Computed values

Q: What does PBEsol give for Sr₅BaSi₂O₁₀ [Fmm2, orthorhombic]?
A: The incompressibility is 77 GPa.

Task: estimate the rVV10 result for AlCrS₃ [Cmc2₁, orthorhombic] (remark: doubtful).
Answer: directionally averaged hole effective mass (harmonic mean) 1.764 m₀

Task: estimate the LAK result for VW₃C₄ [Pmm2, orthorhombic] (remark: doubtful: it includes the strain energy of another functional's geometry).
Answer: ΔHf -0.13 eV per atom

Q: What does PET-MAD-S 1.6 (machine-learned potential) give for TlMgInCl6 [P312]?
A: The VRH shear modulus G is 8.27 GPa, the Hill-averaged Young's modulus is 21.83 GPa, the C11 is 42.04 GPa, the C12 is 18.88 GPa, the C13 is 13.70 GPa and the C33 is 20.52 GPa.

Task: estimate the AM05 result for antifluorite lithium oxide ((110) plane strained biaxially by +1.6%) (remark: without LO-TO splitting).
Answer: highest optical phonon frequency at Γ 521 cm⁻¹
Experimentally, unstrained Li2O (antifluorite, Fm-3m) has a highest zone-centre phonon of 520 cm⁻¹ (powder, Raman spectroscopy).

Q: What does r2SCAN give for K₂RbTeH [P4/mmm, tetragonal]?
A: The ΔHf is -0.85 eV per atom.

Task: estimate the HSE06 result for ZrAuAl [P63/mmc] (-1.5% uniaxial strain along [11-20]).
Answer: mean atomic volume 18.3 Å³ per atom

Q: What does BLYP give for LiO [P42/mnm] (+1.6% uniaxial strain along [100], other dimensions held)?
A: The elastic strain energy is 0.126 meV atom⁻¹ and the longitudinal stress in uniaxial tension (+) or compression (−) is 0.904 GPa.

Task: estimate the r2SCAN result for V6N [P-31m].
Answer: density 6.127 g/cm³, mean nearest-neighbor separation 1.967 Å, unit-cell edge length a 4.654 Å, lattice constant c 4.619 Å and mean distance between the V site and its first-shell neighbors 1.967 Å

Q: What does GW (G₀W₀@r²SCAN) give for In2GaP3 [I-4m2] (at 4 GPa)?
A: The theoretical band-gap energy is 1.96 eV.

Q: What does r²SCAN-L give for Pt₃Fe₃Sb₂As [P-6, hexagonal] (same cell size and shape as Fe₃Ni₃Sb₂As)?
A: The magnetic moment per atom is 0.78 Bohr magnetons per atom.

Q: What does HSE06 give for NaCl-type indium phosphide (uniaxially strained by -1.5% along [111])?
A: The min. optical phonon freq. at Γ (imag. as negative) is 153.8 cm⁻¹.